At the DFT-r2SCAN level, perovskite CaSnO3 shows an enthalpy of formation of -2.50 eV per atom. According to DFT-HSE06, KSbSe2 in P-1 has an enthalpy of formation of -0.77 eV per atom. At the DFT-r2SCAN level, CrB-type NiB shows an enthalpy of formation of -0.24 eV per atom. Experimentally, it has a formation enthalpy of -46 kJ/mol (quoted from thermochemical reference data). At the r2SCAN0 level, ulexite (NaCaB5O6(OH)6·5H2O) shows an enthalpy of formation of -1.77 eV per atom.